Computed values

- KNbO3 [R-3, no. 148]: SevenNet-0 (machine-learned potential) ΔHf -2.46 eV atom⁻¹; vs experiment: KNbO3 (orthorhombic perovskite, Amm2): formation enthalpy -1336 kJ/mol (powder, 298 K, oxide melt solution calorimetry with thermochemical cycle)
- sphalerite-type CdSe: GW (G0W0 from PBEsol) computed direct band gap 1.309 eV; vs experiment: band gap 1.7 eV (zincblende, 300 K)
- La2S2Te [I4/mmm]: PBE+D3 computed band gap Eg 1.13 eV
- L10 FePd: RPBE average volume per atom 14.2 Å3/atom
- MoSe2, sheet, -0.5% biaxial strain in its plane: r2SCAN+rVV10 E_vac − E_VBM 5.51 eV
- AsCr2 [P4/nmm, no. 129], +2% isotropic strain within the (001) plane: DFT (LDA) computed band gap Eg 0.00 eV
- Co2CuGe2 [Pmma, no. 51], -0.8% isotropic strain within the (100) plane: DFT-PBE first-shell Ge bond distance (max.) 2.641 Å, strain perpendicular to the (100) plane 0.590 %
- GeO8Si2Zr [I-4, no. 82], +1.5% isotropic strain within the (001) plane: HSE06@PBE computed direct band gap 3.796 eV